Computed values

## tetragonal La2N (#123)
SevenNet-0 (machine-learned potential) results
elastic constant C44: 25.83 GPa
Poisson's ratio (Hill average): 0.312
longitudinal speed of sound in a polycrystal: 3.734 km/s
transverse speed of sound in a polycrystal: 1.951 km/s
elastic Debye temperature: 224.0 K

## monoclinic CaBi2SO3 (#8)
SevenNet-0 (machine-learned potential) results
highest zone-centre vibration of the computed cell: 447.9 cm⁻¹

## orthorhombic chlorine trifluoride (ClF3) (#36)
PBEsol+D3 results
lowest optical phonon at the zone centre (negative if imaginary): 30.43 cm⁻¹

## monoclinic YBS3 (#12), +1.5% biaxial strain in the (001) plane
PBEsol results
remark: without LO-TO splitting
highest zone-center phonon frequency: 676 cm⁻¹

## rhombohedral ordered Si0.5Ge0.5 (#166), +0.75% biaxial strain in the (0001) plane
PBEsol results
volume: 21.6 Å³ per atom

## tetragonal KAuC2 (#131)
r²SCAN results
remark: without LO-TO splitting
highest zone-center phonon frequency: 2045 cm⁻¹
experiment: KAuC2 (P4/mmm): highest zone-centre phonon 1997 cm⁻¹ (powder, Raman)

## InGa2AlAs4 (Amm2), -2% uniaxial strain along [100]
PET-OMat-S (machine-learned potential) results
energy relative to the unstrained cell: 2.856 meV/atom
uniaxial stress, positive in tension: -1.840 GPa

## cubic molybdenum diarsenide (MoAs2) (#227)
PBEsol+DMFT results
largest lasting moment of a d shell in the paramagnet: 0.159 μB
largest instantaneous moment of a d shell: 1.766 μB
mass enhancement of the quasiparticles: 1.092

## tetragonal Y2IrCuC (#123), on the lattice of Y2IrAuC
r²SCAN results
mean distance to the nearest neighbour: 2.399 Å
mean distance from the Cu site to its 22 nearest neighbours: 3.604 Å

## Cd2CuZnO4 (P-42m)
PBEsol+SOC results
density of states within about 0.4 eV of the Fermi level: 0.421 states/eV per atom
largest spin moment on one atom: 0.558 μB
largest orbital moment on one atom, in size: 0.132 μB

## triclinic NTe2O (#2)
rVV10 results
volume: 20.8 Å³ per atom

## monoclinic stannane (SnH4) (#15), at 2 GPa
rVV10 results
volume: 12.1 Å³ per atom

## orthorhombic LaYMn2Co2As4 (#21), on the lattice of LaYMn2Co2P4
PBEsol+DMFT results
theoretical band gap: 0.00 eV

## monoclinic ordered Sn0.25Si0.75 (#8), +1.5% biaxial strain in the (001) plane
HSE06 results
longest distance from Sn to its first shell of neighbours: 2.610 Å
strain normal to the (001) plane: -0.932 %

## cubic ordered Al0.25In0.75N (#215)
SCAN+rVV10 results
theoretical band gap: 0.82 eV

## orthorhombic ordered Rb0.5K0.5Sr0.75Ca0.25Bi (#42)
MACE-MPA-0+D3(BJ) (machine-learned potential) results
shear modulus (Hill average): 8.01 GPa
Young's modulus (Hill average): 20.92 GPa
Poisson's ratio (Hill average): 0.305
longitudinal speed of sound in a polycrystal: 2.496 km/s
transverse speed of sound in a polycrystal: 1.322 km/s
elastic Debye temperature: 126.7 K